First-principles data

Calculations on MnRh2 (space group No. 12) with HSE06 hybrid DFT (remark: not the ground state) yield a theoretical band gap Eg of 0.00 eV. Calculations on CdSiO3 (cadmium metasilicate) (space group No. 72) with RS-DDH yield a theoretical band gap Eg of 5.70 eV. In experiments on CdSiO3 (P21/c), the band gap is 5.1 eV (powder, 10 K, synchrotron UV-VUV luminescence excitation edge). With DFT (PBEsol), we obtain for NbZn2Al (space group No. 123) a theoretical band gap Eg of 0.00 eV. Calculations on YZr2 (space group No. 166) with HSE06 hybrid DFT yield a theoretical band gap Eg of 0.00 eV. With mBEEF, we obtain for ScIn3Se6 (space group No. 160) a theoretical band gap Eg of 0.69 eV. Calculations on HfZrLi2 (space group No. 99) (with the lattice vectors of HfZrAg2) with HSE06 hybrid DFT yield a theoretical band gap Eg of 0.00 eV. With B3LYP+SOC, we obtain for Sr2ZnO2Br2 (space group No. 12) (+0.5% equibiaxial strain in (100)) a theoretical band gap Eg of 5.44 eV. With HSE06 hybrid DFT, we obtain for SrRhGa (space group P4/nmm) a theoretical band gap Eg of 0.00 eV. With HSE06 hybrid DFT, we obtain for NaLi2Ag3C6 (space group No. 155) a theoretical band gap Eg of 2.83 eV. Calculations on TiHf2Nb3C3 (space group No. 146) (with the lattice vectors of TiTa2Nb3C3) with HSE12 yield a theoretical band gap Eg of 0.00 eV. Calculations on Mg2Zn3STe4 (space group No. 160) with r2SCAN meta-GGA yield a theoretical band gap Eg of 1.14 eV. With TASK, we obtain for w-boron nitride (+2.4% [11-20] uniaxial strain) a theoretical band gap Eg of 6.28 eV. When unstrained BN (h-BN, P63/mmc) is measured, the band gap is 5.9 eV (approximate).